When RbRaF$_{6}$ in P3 is calculated with HISS (remark: doubtful: it includes the strain energy of another functional's geometry), the configurational energy (Pm$\bar{3}$ ordering taken as zero) is -241.3 meV/atom.

When FeSi-type RuSi (+1.5% equibiaxial strain in (111), other strain components zero) is calculated with DFT-r2SCAN, the calculated minimum direct band gap is 0.378 eV. In experiments on unstrained RuSi (P213), the band gap is 0.26 eV (electrical transport).

When Ba$_{2}$AgAuIn in Imm2 (uniaxial strain ∥ [010]: +2.4%, transverse dimensions constant) is calculated with DFT-r2SCAN, the N(E) within ~0.2 eV of E$_{F}$ is 0.659 states/eV per atom, the E$_{strained}$ − E$_{unstrained}$ is 2.554 meV/atom and the σ$_{uniaxial}$ (tensile > 0) is 1.221 GPa.

We ran DFT-r2SCAN on Cd2WMoN4 in P-6m2 (on the lattice of Zn2WMoN4) and found that its average nearest-neighbor distance is 2.111 Å and its mean Cd-site bond distance (CN = 6) is 2.240 Å.

We ran r2SCAN+rVV10 on Tl$_{4}$SSe in C2/m ((010) plane strained biaxially by -0.8%) and found that its atomic volume is 30.4 A^3/atom.

When CaAuAs in P$\bar{6}$m2 is calculated with DFT-PBEsol, the B$_{0}$ is 68 GPa.

When Zn2SeS in Pmc21 is calculated with G0W0+BSE, the median optical transition energy E$_{med}$ is 5.316 eV.

When AuAlS2 in R3m is calculated with TASK, the hole eff. mass (directional harmonic avg.) is 0.635 m_0.

When gamma-MoC (under uniaxial strain of -1% in the [1$\bar{1}$00] direction) is calculated with DFT-PBEsol, the calculated band gap is 0.00 eV. Experimentally, unstrained MoC (NaCl type, Fm-3m) has a band gap of 0 eV (a metal, no gap).

We ran optB88-vdW on beta-oxygen (O) and found that its largest local magnetic moment (spin contribution) is 1.000 μB.

When CoI$_{3}$ in C2/m (under uniaxial strain of +1.6% in the [010] direction) is calculated with rev-vdW-DF2, the calculated minimum direct band gap is 0.658 eV.

We ran DFT (LDA) on Cl2F6Ru in R-3, no. 148 and found that its spin polarisation in the vicinity of the Fermi level is 97.91 % and its largest local magnetic moment (spin contribution) is 1.625 μB.

When CuWS4 in P2/c (at 2 GPa) is calculated with r2SCAN+SOC, the N(E) within ~0.4 eV of E$_{F}$ is 0.470 states/eV per atom.

We ran PET-OMat-S (machine-learned potential) on HfRhP in Pnma and found that its atomic volume is 15.1 A^3/atom.

We ran DFT-PBEsol on Mn$_{6}$In$_{2}$N in P4/mmm and found that its magnetization M is 1.22 μB per atom.

We ran MN12-SX on ThSi2-type YSi2 in I41/amd (+1% biaxial strain in the (110) plane, other dimensions held) and found that its N(E) within ~0.2 eV of E$_{F}$ is 0.315 states/eV per atom.

When Mn$_{3}$WO$_{6}$ in R$\bar{3}$ is calculated with DFT-r2SCAN (remark: not the ground state), the enthalpy of formation is -2.15 eV/atom.

We ran DFT-HSE06 on Hf$_{3}$Pt$_{2}$NiSi$_{3}$ in Imm2 and found that its calculated minimum direct band gap is 1.360 eV.

We ran DFT-PBEsol on NiMoF$_{6}$ in R$\bar{3}$ and found that its B$_{0}$ is 32 GPa.

We ran DFT-PBEsol on AgSc$_{4}$AlSe$_{8}$ in P$\bar{4}$2m (under uniaxial strain of +2.4% in the [100] direction) and found that its average electron effective mass is 1.81 m_0.

When WPt$_{2}$S$_{3}$Se$_{3}$ in Cm is calculated with rev-vdW-DF2, the mean W-site bond distance (CN = 6) is 2.490 Å.

We ran PET-OMAD-S+D3(BJ) (machine-learned potential) on GaAl5P4Sb2 in Cm and found that its Hill-averaged shear modulus G$_{H}$ is 34.02 GPa, its isotropic Young's modulus in the Voigt–Reuss–Hill (VRH) scheme is 88.33 GPa, its VRH Poisson's ratio is 0.298, its empirically estimated Vickers hardness is 5.137 GPa, its longitudinal wave velocity of the polycrystalline aggregate is 5.767 km/s and its S-wave velocity of the polycrystalline material is 3.093 km/s.

When Ru$_{6}$CuRhAl$_{16}$ in C2/m (+3% equibiaxial strain in (001), other strain components zero) is calculated with DFT-r2SCAN, the average nearest-neighbor distance is 2.603 Å, the shortest Cu nearest-neighbour distance is 2.598 Å and the longest Cu bond length in the first coordination shell is 3.259 Å.

When Sn$_{2}$Pb$_{2}$SSe$_{3}$ in P3m1 is calculated with DFT-r2SCAN, the atomic volume is 34.6 A^3/atom.